Calculated properties

At the r²SCAN level, K2HfRuO6 (space group Fm-3m) shows a net moment of 0.20 μB/atom.
According to r²SCAN, KMnSe2 (space group I-4m2) (on the lattice of KMnTe2) (remark: doubtful: it relaxed to a cell whose proportions differ from the given one's by over 8%) has a net moment of 1.00 μB/atom.
According to GGA-PBEsol, Ag2RhCu (space group P4mm) has a net moment of 0.08 μB/atom.
According to HSE, MnFe2In3 (space group Cmmm) has a net moment of 0.00 μB/atom.
According to PBEsol+SOC, EuMg2Au (space group Cmcm) has a net moment of 1.74 μB/atom.
According to r2SCAN+SOC, OsHCl6 (space group C2/m) (at 2 GPa) has a net moment of 0.00 μB/atom.
At the r²SCAN level, ScMnCo4 (space group F-43m) (on the lattice of YMnCo4) shows a net moment of 1.73 μB/atom.
According to rSCAN, Fe7Pd (space group R-3m) has a net moment of 2.47 μB/atom.
Measurements on Fe (Im-3m) find a saturation moment per atom of 2.22 μB (from saturation magnetisation). At the optB86b-vdW level, A15 iron shows a net moment of 2.29 μB/atom.
Experimentally, Fe0.333Co0.333Ni0.333 (alloy, Fm-3m) has a saturation moment per atom of 1.702 μB (5 K, SQUID magnetometry). According to GAM, CoNiFe (space group Imm2) has a net moment of 1.76 μB/atom.
According to PBEsol+SOC, La2GaNiO6 (space group R-3) has a net moment of 0.10 μB/atom.
According to DFT-LDA, CaInCrF6 (space group P312) has a net moment of 0.33 μB/atom.
At the r2SCANh level, Mn3Mg2STe4 (space group R3m) (remark: not the ground state) shows a net moment of 1.50 μB/atom.
According to r2SCAN+rVV10, MnSnS4 (space group P2/m) has a net moment of 0.50 μB/atom.
As measured, unstrained FeV (Pm-3m) has a net moment of 0.41 μB/atom (roughly). At the r²SCAN level, B2 FeV (-1% biaxial strain in the (001) plane) (remark: doubtful) shows a net moment of 0.40 μB/atom.
At the LAK level, manganese hexafluorotitanate (space group Fm-3m) (-2% uniaxial strain along [111]) shows a net moment of 0.62 μB/atom.
According to r²SCAN, TiAu2 (space group I4/mmm) (+2.4% biaxial strain in the (100) plane) has a net moment of 0.20 μB/atom.
At the HISS level, Mn2Co4Al3In3 (space group I4/mmm) shows a net moment of 1.17 μB/atom.
At the r2SCAN+SOC level, MnCoPtNi (space group Pmmm) shows a net moment of 1.71 μB/atom.
When unstrained Mn2CoGe (F-43m) is measured, the saturation moment per atom is 0.7475 μB (polycrystal, 5 K, SQUID). At the PBEsol+SOC level, Mn2CoGe (space group F-43m) (+1.5% uniaxial strain along [001]) (remark: doubtful) shows a net moment of 0.74 μB/atom.
At the rev-vdW-DF2 level, La2Cr4Si3GeC2 (space group I4mm) shows a net moment of 0.32 μB/atom.
At the MGGAC level, SrCoS2O8 (space group C2/m) shows a net moment of 0.25 μB/atom.
At the rVV10 level, Na2RuI6 (space group R-3) shows a net moment of 0.22 μB/atom.
At the GGA-PBEsol level, CoNi3Pd2 (space group P3m1) shows a net moment of 0.71 μB/atom.